Calculated properties

Q: What does DFT-r2SCAN give for CaCdCu4O6 in Pmm2?
A: The volume is 12.0 Å³ per atom.

Q: What does PET-OMAD-S (machine-learned potential) give for hexagonal AgCl in P63/mmc?
A: The volume is 20.0 Å³ per atom.
Measurements on AgCl (Fm-3m) find a volume of 21.33 Å³/atom (diffraction).

Q: What does PET-MAD-S 1.6 (machine-learned potential) give for tetragonal BaNiPF in P4/nmm ((001) biaxial strain, ε = +0.8%)?
A: The volume is 18.9 Å³ per atom.

Task: estimate the DFT-r2SCAN result for rhombohedral Hf3N4 in R-3m.
Answer: volume 12.0 Å³ per atom
Experimentally, Hf3N4 (I-43d) has a volume of 10.75 Å³/atom (diffraction).

Q: What does r2SCAN+SOC give for cubic RbRaF6 in Pm-3?
A: The volume is 17.4 Å³ per atom.

Q: What does MS-PBEl give for hexagonal Rh4CuAl5 in P-6m2?
A: The volume is 14.0 Å³ per atom.

Q: What does r2SCAN+rVV10 give for orthorhombic Hf6TeSe3 in Amm2 ((001) biaxial strain, ε = +1.5%)?
A: The volume is 22.6 Å³ per atom.

Q: What does DFT-PBEsol give for In5SnSb3Te in P1 (-3.6% uniaxial strain along [010])?
A: The volume is 34.6 Å³ per atom.